rhombohedral La4Hf (R-3m, #166), under 2 GPa pressure
functional: r2SCAN meta-GGA
remark: without LO-TO splitting
maximum zone-center phonon frequency (no LO-TO splitting): 104 cm^-1

In2S2Se (Immm)
functional: r2SCAN meta-GGA
remark: without LO-TO splitting
maximum zone-center phonon frequency (no LO-TO splitting): 316 cm^-1

tetragonal VGeAs (I4mm, #107)
functional: DFT (PBEsol)
remark: without LO-TO splitting
maximum zone-center phonon frequency (no LO-TO splitting): 252 cm^-1

27R-SiC (R3m, #160), -1.5% [1-100] uniaxial strain
functional: DFT (PBEsol)
remark: without LO-TO splitting
maximum zone-center phonon frequency (no LO-TO splitting): 946 cm^-1
expt.: unstrained SiC (3-layer polytype, F-43m): highest zone-centre phonon = 795 cm⁻¹ (Raman)

tetragonal Cd2Cu (I4/mmm, #139)
functional: SevenNet-l3i5 (machine-learned potential)
remark: doubtful: it relaxed to a cell whose proportions differ from the given one's by over 8%; without LO-TO splitting
maximum zone-center phonon frequency (no LO-TO splitting): 156 cm^-1

rhombohedral Mg2CdHg4S7 (R3m, #160), under biaxial strain of +1.5% in the (0001) plane, other dimensions fixed
functional: DFT (PBEsol)
remark: without LO-TO splitting
maximum zone-center phonon frequency (no LO-TO splitting): 358 cm^-1

K2CaSnS4 (P2/m)
functional: vdW-DF2
remark: without LO-TO splitting
maximum zone-center phonon frequency (no LO-TO splitting): 263 cm^-1

rhombohedral Ti2InN (R-3m, #166)
functional: MACE-MPA-0 (machine-learned potential)
remark: without LO-TO splitting
maximum zone-center phonon frequency (no LO-TO splitting): 487 cm^-1

Ti4AlSiC2 (P-6m2)
functional: DFT (PBEsol)
remark: without LO-TO splitting
maximum zone-center phonon frequency (no LO-TO splitting): 657 cm^-1

rhombohedral InB3N3P (R3m, #160)
functional: PET-OMat-S (machine-learned potential)
remark: without LO-TO splitting
maximum zone-center phonon frequency (no LO-TO splitting): 1217 cm^-1

trigonal TiNb2Si2C5 (P3m1, #156)
functional: r2SCAN meta-GGA
remark: without LO-TO splitting
maximum zone-center phonon frequency (no LO-TO splitting): 794 cm^-1

trigonal Sn6SiC (P3m1, #156), +0.75% biaxial strain parallel to (0001)
functional: r2SCAN meta-GGA
remark: without LO-TO splitting
maximum zone-center phonon frequency (no LO-TO splitting): 531 cm^-1

cubic TaMn4Ru (F-43m, #216)
functional: PET-OMat-S (machine-learned potential)
remark: without LO-TO splitting
maximum zone-center phonon frequency (no LO-TO splitting): 277 cm^-1

TiMoSSe3 (P3m1), -0.8% biaxial strain in the (0001) plane
functional: rVV10
remark: without LO-TO splitting
maximum zone-center phonon frequency (no LO-TO splitting): 366 cm^-1

rhombohedral MgGeN2 (R3m, #160)
functional: DFT (PBEsol)
remark: without LO-TO splitting
maximum zone-center phonon frequency (no LO-TO splitting): 822 cm^-1

orthorhombic RuIn2 (Fddd, #70), under 3 GPa pressure
functional: r2SCAN meta-GGA
remark: without LO-TO splitting
maximum zone-center phonon frequency (no LO-TO splitting): 233 cm^-1

Sn3MgSSe3 (R3m)
functional: PET-OMat-S (machine-learned potential)
remark: without LO-TO splitting
maximum zone-center phonon frequency (no LO-TO splitting): 242 cm^-1

orthorhombic Sb2Se3 (Pnma)
functional: PET-OMat-S+D3(BJ) (machine-learned potential)
remark: without LO-TO splitting
maximum zone-center phonon frequency (no LO-TO splitting): 214 cm^-1
expt.: highest zone-centre phonon = 213 cm⁻¹ (at 300 K, by Raman spectroscopy, on a single crystal)

BaCaLi2P2 (P-3m1)
functional: DFT (PBEsol)
remark: without LO-TO splitting
maximum zone-center phonon frequency (no LO-TO splitting): 416 cm^-1

tetragonal MnInGaTe4 (I-4, #82), using the MgInGaTe4 cell parameters
functional: DFT (PBEsol)
remark: without LO-TO splitting
maximum zone-center phonon frequency (no LO-TO splitting): 197 cm^-1

MgZrIrIn (F-43m), +1.5% uniaxial strain along [110]
functional: DFT (PBEsol)
remark: without LO-TO splitting
maximum zone-center phonon frequency (no LO-TO splitting): 297 cm^-1

tetragonal Sr4SnTe5 (I4/mmm, #139), +1.5% uniaxial deformation along [001], cell otherwise fixed
functional: r2SCAN meta-GGA
remark: without LO-TO splitting
maximum zone-center phonon frequency (no LO-TO splitting): 133 cm^-1

Sc8Zr2ZnHg (I4/mmm), +2% uniaxial strain along [110]
functional: PET-OMAD-S (machine-learned potential)
remark: without LO-TO splitting
maximum zone-center phonon frequency (no LO-TO splitting): 206 cm^-1

triclinic Li2CaMgBr4Cl2 (P1, #1), -1% [010] uniaxial strain
functional: DFT (PBEsol)
remark: without LO-TO splitting
maximum zone-center phonon frequency (no LO-TO splitting): 298 cm^-1